1. gamma-Si3N4 [Fd-3m]: DFT (PBE) calculated smallest direct gap 3.408 eV [experimental value: band gap = 4.8 eV (cubic spinel, powder, soft X-ray absorption and emission spectroscopy)]